We ran SCAN on HfNbC (space group R3m) and found that its volume is 15.1 Å³ per atom.
We ran mBEEF on La2Al2Te (space group R-3m) and found that its volume is 28.8 Å³ per atom.
We ran PET-OMAD-S (machine-learned potential) on Rh2PtAl3 (space group P4/mmm) and found that its volume is 13.5 Å³ per atom.
When RbNa2BN2 (space group I4/mmm) is calculated with HSE06, the volume is 15.9 Å³ per atom.
When NbPt2 (space group Immm) (ε_[010] = +1%, uniaxial) is calculated with PBEsol, the volume is 15.6 Å³ per atom. When unstrained NbPt2 (Immm) is measured, the volume is 15.60 Å³/atom (diffraction).
When GaAl2As3 (space group I-4m2) (ε_[001] = -2%, uniaxial) is calculated with optPBE-vdW, the volume is 23.7 Å³ per atom.
We ran TM on W5Fe (space group P4/mmm) and found that its volume is 15.1 Å³ per atom.
When Sr2MgBN3 (space group P4/mmm) is calculated with MACE-MPA-0 (machine-learned potential), the volume is 16.1 Å³ per atom.
When ZrGaSe (space group P4/nmm) is calculated with r2SCAN+rVV10, the volume is 19.2 Å³ per atom.
When LiNbO3-type zinc tin trioxide (space group R3c) is calculated with BLYP, the volume is 12.2 Å³ per atom.
We ran optPBE-vdW on 3R-WS2 (space group R3m) and found that its volume is 18.9 Å³ per atom. In the lab, WS2 (R3m) shows a volume of 17.74 Å³/atom (diffraction).
When ordered AlP0.75As0.25 (space group I-42m) (ε_[001] = +2.4%, uniaxial) is calculated with PET-OMat-S (machine-learned potential), the volume is 21.7 Å³ per atom.
When Zr2Ni2Sn (space group Cmmm) is calculated with HISS, the volume is 17.3 Å³ per atom. Measurements on Zr2Ni2Sn (P4/mbm) find a volume of 17.05 Å³/atom (diffraction).
We ran LDA on stannous selenide (space group I4/m) and found that its volume is 30.3 Å³ per atom. As measured, SnSe (Fm-3m) has a volume of 27.27 Å³/atom (diffraction).
We ran SevenNet-l3i5 (machine-learned potential) on Pd5Ge7 (space group I4mm) and found that its volume is 17.8 Å³ per atom.
We ran PET-MAD-S 1.6 (machine-learned potential) on CsO2Cl (space group Cmcm) and found that its volume is 22.7 Å³ per atom.
We ran vdW-DF-C09 on Ru2NiPdP2 (space group P-4m2) and found that its volume is 13.6 Å³ per atom.
We ran LDA on K2GeBr4 (space group C2/m) (-0.5% biaxial strain parallel to (001)) and found that its volume is 29.0 Å³ per atom.
When Cd2HgMg2S5 (space group R3m) is calculated with MACE-MPA-0 (machine-learned potential), the volume is 25.2 Å³ per atom.
When monoclinic zirconium(IV) molybdate (space group C2/c) (ε_[100] = +1%, uniaxial) is calculated with r2SCAN, the volume is 13.1 Å³ per atom. As measured, unstrained ZrMo2O8 (C2/c) has a volume of 13.00 Å³/atom (diffraction).
When anti-Ruddlesden–Popper Ca4Bi2O is calculated with PBEsol, the volume is 25.8 Å³ per atom.
When cinnabar (mercury(II) sulfide) is calculated with r2SCAN+D3(BJ), the volume is 24.1 Å³ per atom. As measured, it has a volume of 23.55 Å³/atom (diffraction).
We ran r2SCAN+SOC on Ta8Al (space group I4/mmm) and found that its volume is 17.8 Å³ per atom.
We ran MS-B86bl on AuZn5 (space group P-62m) and found that its volume is 14.6 Å³ per atom.
When wurtzite CdTe (space group P63mc) (at 4 GPa) is calculated with LDA, the volume is 30.8 Å³ per atom. In the lab, CdTe (F-43m) at ambient pressure shows a volume of 34.01 Å³/atom (diffraction).
We ran HSE06 on Pb2ZnSnSe4 (space group P2/m) and found that its volume is 26.1 Å³ per atom.
When Rb2CdZnF6 (space group Fm-3m) is calculated with PET-MAD-S 1.6 (machine-learned potential), the volume is 15.4 Å³ per atom.
We ran Stillinger-Weber (force field) on Zn6S5Se (space group P31m) and found that its volume is 20.5 Å³ per atom.
We ran PBEsol on vanadium dioxide fluoride (space group Imma) and found that its volume is 12.4 Å³ per atom.
We ran PET-OMat-S (machine-learned potential) on Li2GeSSe2 (space group Imm2) and found that its volume is 22.8 Å³ per atom.
When CrPb4 (space group Im-3m) is calculated with GAM (remark: not the ground state), the volume is 34.7 Å³ per atom.
When Bi2Te5 (space group C2/m) is calculated with LDA, the volume is 32.9 Å³ per atom.